Experimentally, unstrained AlN (wurtzite, P63mc) has a band gap of 6.2 eV (300 K, direct). When AlN (aluminum nitride) (+1% uniaxial deformation along [0001]) is calculated with DD-r²SCANH, the theoretical direct gap E_g,dir is 6.542 eV.

When hexagonal Ta4GeC2P (P-6m2) is calculated with HISS, the theoretical bandgap energy is 0.0 eV.

When hexagonal YAu2Zn3 (P6/mmm) (in the unit cell of YNi2Zn3) is calculated with BLYP, the D(E) averaged from about 0.2 eV below to about 0.2 eV above E_F is 0.441 states/eV per atom.

When Ga3Al4P6As (R3m) is calculated with DFT (PBEsol), the lowest q = 0 optical phonon frequency ν_opt (minus sign if imaginary) is 40.83 1/cm, the average lattice thermal conductivity at 300 K is 32.74 W/(m·K), the lattice thermal conductivity perpendicular to the c axis at 300 K is 39.09 W/(m·K), the κ_ph ∥ c at 300 K is 20.03 W/(m·K) and the directionally averaged lattice thermal conductivity at 300 K without isotope scattering is 33.38 W/(m·K).

When Mg5S3SeTe (Imm2) (+6.75% shear strain between [100] and [010]) is calculated with DFT (r2SCAN), the lowest q = 0 optical phonon frequency ν_opt (minus sign if imaginary) is 49.87 1/cm, the ε_∞ (isotropic average) is 4.183 and the direction-averaged n(0) is 2.045.

When rhombohedral Al4PAsSb2 (R3m) (applied [1-100]–[11-20] shear of +1.2%) is calculated with optB86b-vdW, the theoretical bandgap energy is 0.4 eV.

When rhombohedral CaCd2Zn2Te5 (R3m) (-1.5% uniaxial deformation along [0001]) is calculated with DFT (PBEsol) (remark: without LO-TO splitting), the highest phonon wavenumber at q = 0 (without LO–TO splitting) is 233 1/cm.

We ran hybrid DFT (HSE06) on PtAg2Zn3 (P4/mmm) and found that its volume is 16 A^3/atom.

We ran DFT (PBEsol) on orthorhombic CaPbHf2O6 (Imm2) (+3% biaxial strain in (100), no Poisson relaxation) (remark: without LO-TO splitting) and found that its highest phonon wavenumber at q = 0 (without LO–TO splitting) is 738 1/cm.

When triclinic CdHgIn2F10 (P-1) is calculated with DFT (PBEsol), the formation energy is -2.1 eV per atom.

When monoclinic Si2STe3 (Cm) is calculated with vdW-DF2, the electron effective mass is 0.60 m0.

When orthorhombic TiIrRhPt (Pmmm) (+3% uniaxial deformation along [100]) is calculated with DFT (r2SCAN), the lowest q = 0 optical phonon frequency ν_opt (minus sign if imaginary) is 121.4 1/cm.

When W4MoC4 (I4/m) is calculated with r²SCAN+rVV10, the formation energy is 0.1 eV per atom.

As measured, CdSe (P63mc) has a volume of 28.05 Å³/atom (diffraction). We ran hybrid DFT (HSE06) on CdSe (R3m) and found that its volume is 29 A^3/atom.

When monoclinic Ag2Ga2SeSTe2 (C2) is calculated with GW (G0W0 from r²SCAN), the theoretical bandgap energy is 1.5 eV.

When ZnCrF6 (R-3) (+1.2% uniaxial strain along [0001]) is calculated with DFT (r2SCAN), the maximum spin magnetic moment on a single atom is 1.734 Bohr magnetons, the energy difference ΔE with respect to the unstrained lattice is 0.384 meV per atom and the applied uniaxial stress (σ > 0 for tension) is 0.867 GPa.